We ran r2SCAN+U on orthorhombic MnInPO₄ in Pna2₁, No. 33 and found that its average volume per atom is 15 Å³ per atom.

We ran r2SCAN on hexagonal MgZr₇Al₆ in P6̄m2, No. 187 and found that its average volume per atom is 20 Å³ per atom.

We ran r2SCAN+rVV10 on BaAu2GeSe4 in I222 and found that its average volume per atom is 28 Å³ per atom.

When triclinic Mg₄V₄SiP₁₅O₄₈ in P1, No. 1 is calculated with r2SCAN+U, the average volume per atom is 12 Å³ per atom.

When trigonal carborundum in P3̄m1, No. 164 is calculated with r2SCAN, the average volume per atom is 11 Å³ per atom. When SiC (24-layer polytype, R3m) is measured, the volume is 10.37 Å³/atom (diffraction).

When monoclinic Nb₃O₇ in C2/m, No. 12 is calculated with r2SCAN, the average volume per atom is 14 Å³ per atom.

When orthorhombic CsNbBAsO₆ in Pna2₁, No. 33 is calculated with r2SCAN, the average volume per atom is 16 Å³ per atom.

We ran r2SCAN on orthorhombic CaSi₂Se₅ in Cmce, No. 64 and found that its average volume per atom is 29 Å³ per atom.

We ran r2SCAN on SrZr(BO3)2 in R-3 and found that its average volume per atom is 12 Å³ per atom.

We ran r2SCAN on zinc-blende aluminium arsenide in F4̄3m, No. 216 and found that its average volume per atom is 23 Å³ per atom. As measured, it has a volume of 22.67 Å³/atom (diffraction).

We ran r2SCAN on tetragonal Pd₉Au₂Hg₂InSb₂ in P4mm, No. 99 and found that its average volume per atom is 17 Å³ per atom.

We ran HSE06 on monoclinic GdYSiO₅ in P2₁/c, No. 14 and found that its average volume per atom is 13 Å³ per atom.

We ran r2SCAN on Zr4Co2As5 in P-3m1 and found that its average volume per atom is 19 Å³ per atom.

We ran r2SCAN+rVV10 on tetragonal Na₃VSe₄ in I4̄2d, No. 122 and found that its average volume per atom is 25 Å³ per atom.

We ran r2SCAN on orthorhombic Sc₂ZrB₅ in Cmcm, No. 63 and found that its average volume per atom is 11 Å³ per atom.

We ran r2SCAN+rVV10 on NaCa4AlSn3Te4O24 in P312 and found that its average volume per atom is 13 Å³ per atom.

When orthorhombic PdPtCdPb in Cmcm, No. 63 is calculated with r2SCAN, the average volume per atom is 19 Å³ per atom.

When Ti4N3 in Cmmm is calculated with r2SCAN, the average volume per atom is 11 Å³ per atom.

When Ga5V4O16(PO4)·H2O in P1 is calculated with HSEsol, the average volume per atom is 17 Å³ per atom.

We ran r2SCAN+U+rVV10 on CoCr3Cl12 in C2/m and found that its average volume per atom is 22 Å³ per atom.

When monoclinic CsW₃S₇ in C2, No. 5 is calculated with r2SCAN+rVV10, the average volume per atom is 24 Å³ per atom.

We ran r2SCAN on Er6Mg23 in Fm-3m and found that its average volume per atom is 24 Å³ per atom.

When rhombohedral Sr₉Ag₃Ir₈O₃₆ in R3, No. 146 is calculated with r2SCAN, the average volume per atom is 15 Å³ per atom.

We ran r2SCAN on orthorhombic Hf₄AsN₄Te in Cmmm, No. 65 and found that its average volume per atom is 17 Å³ per atom.